Computed values

We ran GGA-PBE on ScBiO2Te (space group I4mm) and found that its V/N is 18.8 A^3/atom.
When GaAlSeS (space group P3m1) (+2.4% (0001) biaxial strain) is calculated with PBE+D3(BJ) (remark: doubtful), the mean high-frequency relative permittivity is 6.730 and the long-wavelength index of refraction (isotropic average) is 2.594.
Experiment gives unstrained CrO3 (Ama2) an optical gap of 2.0 eV. When CrO3 (chromic anhydride) (space group Ama2) (-2.4% (001) biaxial strain) is calculated with GGA-PBE, the theoretical energy band gap is 1.91 eV.
When In2Ga2Se3Te (space group P3m1) is calculated with r²SCAN+D3(BJ) (remark: doubtful: it includes the strain energy of another functional's geometry), the E_f is -0.59 eV atom⁻¹.
When Ni2AgGe (space group Fm-3m) is calculated with GGA-PBEsol, the V/N is 12.7 A^3/atom.
When SbGaSe2Te (space group Cm) (-0.5% (100) biaxial strain) is calculated with PBE+D3(BJ), the D(E) averaged from about 0.2 eV below to about 0.2 eV above E_F is 0.328 states/eV per atom, the strain energy is 0.333 meV/atom and the mean in-plane stress (negative in compression) is -0.385 GPa.
We ran PBE+D3(BJ) on TiPtS2Se2 (space group C2/m) and found that its V/N is 19.4 A^3/atom.
As measured, unstrained TiN (Fm-3m) has a volume of 9.49 Å³/atom (diffraction). When rock-salt titanium(III) nitride (+1.5% uniaxial strain parallel to [111]) is calculated with GGA-PBEsol, the V/N is 9.4 A^3/atom.
When BePbAs2 (space group R3m) is calculated with PET-MAD-S 1.6 (machine-learned potential), the E_f is -0.02 eV atom⁻¹.
Measurements on unstrained SiO2 (P42/mnm) find an optical gap of 8.75 eV (single crystal, 290 K, optical absorption threshold). When α-quartz SiO2 (space group P3221) (+1% biaxial strain in the (0001) plane) is calculated with HSE, the theoretical min. direct gap is 7.944 eV.
In experiments on AlAs (zinc blende, F-43m), the highest zone-centre phonon is 363 cm⁻¹ (Raman). When wurtzite aluminium arsenide is calculated with CHGNet 0.3.0 (machine-learned potential) (remark: without LO-TO splitting), the top zone-centre optical mode is 208 cm⁻¹.
When Au3CuSn4 (space group P2/m) is calculated with GGA-PBEsol, the V/N is 21.5 A^3/atom.
We ran RPBE on GeZrO4 (space group Pc) (in the HfZrO4 lattice) (remark: doubtful) and found that its hole effective mass (harmonic mean over directions) is 2.495 m₀.
In experiments on unstrained Ge3N4 (rhombohedral, R-3), the density is 5.25 g/cm³ (pycnometry). In experiments on unstrained Ge3N4 (β, P63/m), a = 8.038, c = 3.074 Å. When beta-Ge3N4 (space group P63/m) (-0.5% biaxial strain in the (0001) plane) is calculated with GGA-PBEsol, the cell parameter a is 8.016 angstrom, the lattice constant c is 3.092 angstrom, the density is 5.287 g/cm³, the nearest-neighbor distance averaged over all atoms is 1.832 angstrom, the minimum distance from Ge to its nearest neighbors is 1.829 angstrom and the longest Ge–neighbour distance in the first coordination sphere is 1.844 angstrom.
When layered LiRhO2 is calculated with GGA-PBEsol, the C33 is 162.1 GPa, the C44 is 34.32 GPa, the Poisson's ratio ν_H in the Hill approximation is 0.328, the isotropic aggregate V_P is 5.592 km s⁻¹, the transverse elastic wave velocity in the polycrystal is 2.827 km s⁻¹ and the Debye characteristic temperature from elastic data is 448.5 K.
As measured, unstrained ZrNiSn (half-Heusler, F-43m) has a band gap of 0.5 eV (single crystal, angle-resolved photoemission spectroscopy). When zirconium nickel stannide half-Heusler (+2% (001) biaxial strain) is calculated with GW (G0W0@PBE), the theoretical energy band gap is 0.87 eV.
We ran vdW-DF-C09 on MoAl5 (space group P6322) and found that its D(E) averaged from about 0.4 eV below to about 0.4 eV above E_F is 0.198 states/eV per atom.
We ran GGA-PBE on TaNbSe3 (space group P21/m) (2 GPa) and found that its longest Se–neighbour distance in the first coordination sphere is 2.947 angstrom and its volumetric strain is -2.656 %.
When Pb3Zr2TiO9 (space group Amm2) is calculated with GGA-PBE, the longest Zr–neighbour distance in the first coordination sphere is 2.285 angstrom.
When FeCoPtNi (space group Pmmm) (-1.2% biaxial strain in the (010) plane) is calculated with EAM (force field), the V/N is 11.7 A^3/atom.
Experiment gives AgGaSeS (alloy, I-42d) a band gap of 2.33 eV (nanostructure, UV-vis absorption edge extrapolation). We ran GLLB-SC on AgGaSeS (space group I212121) (-3% biaxial strain in the (001) plane) and found that its theoretical energy band gap is 1.77 eV.
We ran MACE-MPA-0 (machine-learned potential) on AlGa3O6 (space group R3) and found that its V/N is 9.6 A^3/atom.
Experiment gives MnTe (P63/mmc) an ordered moment of 4.62 μB (for Mn, at 2 K, by neutron diffraction, on a single crystal). We ran r²SCAN on MnTe (manganese monotelluride) (space group P63/mmc) and found that its max. atomic spin moment m_s is 4.106 μB.
When BaSr3Al2Nb2O12 (space group I4mm) is calculated with r²SCAN, the theoretical min. direct gap is 0.824 eV.